Task: estimate the DD-r2SCANH result for Li2Si3O7 (space group Pbcm) (+1.6% uniaxial strain along [100]).
Answer: calculated band gap 9.80 eV

Task: estimate the DFT-PBEsol result for cubic Mn6FeInO2 (space group Fm-3m) (ε_biax = -1.2% in the (001) plane).
Answer: cell volume per atom 11.9 Å^3/atom

Q: What does evGW0@r2SCAN give for monoclinic Hg2Be3Se3Te2 (space group Cm) (uniaxially strained by -2% along [010])?
A: The calculated minimum direct band gap is 1.413 eV.

Task: estimate the DFT-r2SCAN result for AgCuSe2 (space group P21/c).
Answer: DOS within ~0.2 eV of EF 0.343 states/eV per atom

Task: estimate the DFT-r2SCAN result for La3Cu2Ge4 (space group C2/m).
Answer: shortest La–X distance (X in the first shell) 3.170 Å and longest La–X distance (X = first-shell neighbor) 3.368 Å

Task: estimate the HSE12s result for tetragonal Mg5RhAg (space group P4/mmm).
Answer: cell volume per atom 19.8 Å^3/atom

Task: estimate the SevenNet-l3i5 (machine-learned potential) result for CoFe3PdNi3 (space group Imm2) (remark: without LO-TO splitting).
Answer: highest phonon wavenumber at q = 0 (without LO–TO splitting) 267 cm^-1

Q: What does DFT (LDA) give for monoclinic AgAuS2 (space group C2/m)?
A: The DOS within ~0.2 eV of EF is 0.128 states/eV per atom.

Task: estimate the DFT (LDA) result for In4Cd3 (space group R-3m) (remark: doubtful: it relaxed to a cell whose proportions differ from the given one's by over 8%).
Answer: DOS within ~0.2 eV of EF 0.398 states/eV per atom

Task: estimate the DFT-r2SCAN result for triclinic CH3N3O2Se (space group P-1).
Answer: hole effective mass (harmonic mean over directions) 3.771 mₑ

In experiments on HgF (I4/mmm), the volume is 18.25 Å³/atom (diffraction).
Task: estimate the r2SCAN+D3(BJ) result for cubic HgF (space group F-43m).
Answer: cell volume per atom 21.4 Å^3/atom

Q: What does r2SCAN+D4 give for C2H4N2S2 (space group P21/c) (at 2 GPa)?
A: The calculated minimum direct band gap is 2.452 eV.

Task: estimate the mTASK result for orthorhombic CSe2 (space group Pnma).
Answer: calculated minimum direct band gap 3.292 eV

Q: What does DFT-PBEsol give for tetragonal W3MoO12 (space group I4mm) (ε_biax = -2% in the (110) plane)?
A: The cell volume per atom is 13.6 Å^3/atom.

Q: What does r2SCAN+D3(BJ) give for rhombohedral Bi2S2Se (space group R-3m)?
A: The ΔHf is -0.44 eV atom⁻¹.

Task: estimate the MN15-L result for triclinic C16H16N2S4 (space group P-1) (at 2 GPa).
Answer: calculated band gap 2.15 eV

Task: estimate the PBE0 result for triclinic C6H16B2Cl4N2 (space group P-1) (ε_biax = +4.5% in the (001) plane).
Answer: calculated band gap 8.16 eV

Task: estimate the DFT-PBEsol result for orthorhombic La4Pt2Pd2As3P (space group Pmm2).
Answer: energy relative to the Imm2 ordering 0.257 meV per atom

Task: estimate the PET-MAD-S 1.6 (machine-learned potential) result for trigonal In2AlN3 (space group P3m1) (uniaxially strained by +1% along [0001]).
Answer: cell volume per atom 13.8 Å^3/atom

Task: estimate the WC result for cubic Ag2ReCl6 (space group Fm-3m).
Answer: net spin moment 0.33 Bohr magnetons per atom

Q: What does DFT-r2SCAN give for tetragonal GeSc2Te4 (space group I-4m2)?
A: The calculated minimum direct band gap is 0.513 eV.

Task: estimate the vdW-DF result for tetragonal Hf2Si3N5 (space group I4/mmm).
Answer: DOS within ~0.2 eV of EF 0.194 states/eV per atom

Task: estimate the DFT-PBEsol result for monoclinic La3AsOS2 (space group C2/m).
Answer: cell volume per atom 24.3 Å^3/atom

Q: What does DFT (LDA) give for gray As (space group R-3m) (uniaxially strained by +2% along [1-100])?
A: The energy relative to the unstrained structure is 2.186 meV per atom and the tension-positive uniaxial stress is 1.820 GPa.

Experiment gives RuO2 (P42/mnm) a = 4.51, c = 3.11 Å (tetragonal) and a density of 7.1 g/cm³ (rutile).
Task: estimate the DFT-r2SCAN result for RuO2 (space group P42/mnm).
Answer: unit-cell edge length a 4.483 Å, length of lattice vector c 3.112 Å, D_calc 7.064 g/cc, mean nearest-neighbour (NN) spacing 1.936 Å, shortest Ru–X distance (X in the first shell) 1.936 Å and longest Ru–X distance (X = first-shell neighbor) 1.986 Å

Task: estimate the DFT-r2SCAN result for cubic AgBC4N4 (space group P-43m) (ε_biax = +0.8% in the (001) plane).
Answer: cell volume per atom 18.9 Å^3/atom

Measurements on KF2H (I4/mcm) find a formation enthalpy of -927.7 kJ/mol (298.15 K).
Task: estimate the PET-MAD-S 1.6 (machine-learned potential) result for KF2H (space group R-3m).
Answer: ΔHf -2.43 eV atom⁻¹

Q: What does PBEsol+DMFT give for monoclinic RhSn (space group C2/m)?
A: The largest paramagnetic-state d-shell local moment at long times is 0.021 μ_B, the largest instantaneous d-electron local moment is 1.139 μ_B and the m*/m_band is 1.083.

Q: What does DFT-PBEsol give for monoclinic Y3Mg4Al2 (space group C2/m)?
A: The calculated band gap is 0.00 eV.

Q: What does MACE-MPA-0 (machine-learned potential) give for orthorhombic Hf3Co2Pd2Si5 (space group Pmm2)?
A: The arithmetic mean of the Voigt and Reuss shear moduli is 53.07 GPa, the polycrystalline Young's modulus (Hill) is 143.3 GPa, the Poisson's ratio (Voigt–Reuss–Hill average) is 0.350, the vL (polycrystal) is 5.234 km s⁻¹, the polycrystalline transverse sound velocity is 2.515 km s⁻¹ and the elastic Debye temperature θD is 330.0 K.

Q: What does mBJ give for orthorhombic CaS2 (space group Pna21)?
A: The calculated band gap is 3.11 eV.

Task: estimate the optB86b-vdW result for trigonal NbSnS3Se (space group P3m1) (lattice parameters set to NbPtS3Se values).
Answer: calculated band gap 0.00 eV